Calculated properties

Crystal, Symmetry, Case, measured, Method, Remark, Result
orthorhombic CuKS, Cmcm, -, -, HSE03, -, bulk modulus B0 15 GPa
tetragonal AuGe3Sr, I4mm, -, -, hybrid DFT (HSE06), doubtful: it includes the strain energy of another functional's geometry, heat of formation -0.4 eV atom⁻¹
CsAgSnCl6, P312, +4.5% shear strain between [11-20] and [1-100], -, DFT (PBEsol), without LO-TO splitting, ω_max(Γ) 291 cm⁻¹
tetragonal Cu2GeTe4Zn, I-4, +2% [100] uniaxial strain, -, DFT (PBEsol), -, lowest ω_opt(Γ) (< 0 if imaginary) 53.01 cm⁻¹
Sb4AlNAs4, I-4, +1% uniaxial strain along [110], -, DFT (r2SCAN), -, lowest ω_opt(Γ) (< 0 if imaginary) 57.88 cm⁻¹
tetragonal AsGa2P, P-4m2, (2+2) SL, -, GFN1-xTB (tight binding), -, atomic volume 23 Å3/atom
trigonal Ca3Cu2, P-3m1, -, -, WC, -, calculated energy band gap 0.0 eV
trigonal LaSb2Zn2Zr, P-3m1, -, -, r²SCAN+SOC, -, density of states N(E) averaged over approximately EF ± 0.2 eV 0.542 states/eV per atom
Ga3AlPSb3, R3m, -, -, mBEEF, -, atomic volume 27 Å3/atom
monoclinic GaInSe3, P21/m, -, -, DFT (LDA), -, heat of formation -0.4 eV atom⁻¹
tetragonal IIn3O4, P4/mmm, -, -, hybrid DFT (HSE06), -, "calculated direct gap Eg,dir 1.236 eV"
tetragonal N4Sc2SnZn, I-4, -, -, r²SCAN+D3(BJ), doubtful: it includes the strain energy of another functional's geometry, heat of formation -1.0 eV atom⁻¹
HfTi2Ga3, P-3m1, -, -, DFT (PBEsol), -, bulk modulus B0 117 GPa
tetragonal CoSc2, I4/mcm, in the Nb2Co lattice, -, DFT (r2SCAN), without LO-TO splitting, ω_max(Γ) 296 cm⁻¹
MgO, Fm-3m, "+2.25% uniaxial strain along [111], other dimensions held", unstrained MgO (Fm-3m): band gap = 7.83 eV, DD-RSH-CAM, -, calculated energy band gap 8.2 eV
ZrGeO4, Cmmm, "+1.5% biaxial strain in the (001) plane, other dimensions held", -, DFT (PBEsol), -, "strain energy 6.385 meV/atom; average in-plane normal stress (+ tensile, − compressive) 6.392 GPa"
rhombohedral AsCaLaTe, R3m, -, -, DFT (PBEsol), -, Debye temperature (elastic) 257.3 K
ZrTe2, R-3m, -, -, r²SCAN+rVV10, -, atomic volume 32 Å3/atom
triclinic CuSeO3 (copper(II) selenite), P-1, -, CuSeO3 (P21/c): volume = 13.36 Å³/atom (diffraction), rVV10, not the ground state, atomic volume 14 Å3/atom
tetragonal NiRuY2, P4/mmm, -, -, PET-OMat-S (machine-learned potential), -, atomic volume 20 Å3/atom
trigonal BiCaI6K, P312, under biaxial strain of +0.8% in the (0001) plane, -, DFT (PBEsol), without LO-TO splitting, ω_max(Γ) 179 cm⁻¹
rhombohedral Sc2S3 (scandium sesquisulfide), R-3c, "biaxially strained by +1.6% in the (11-20) plane, cell otherwise fixed", unstrained Sc2S3 (Fddd): band gap = 2.8 eV, AM05, -, "calculated direct gap Eg,dir 1.674 eV"
half-Heusler CoSnTa, -, -, -, hybrid DFT (HSE06), -, me* 0.85 m0
tetragonal Ga3In2P5, I-4m2, -, "Ga0.6In0.4P (alloy, F-43m): optical gap = 1.85 eV (continuous film 3-3.5 nm thick on GaP(111), ion-implanted and annealed, light absorption edge extrapolation)", DFT (PBEsol), -, calculated energy band gap 1.0 eV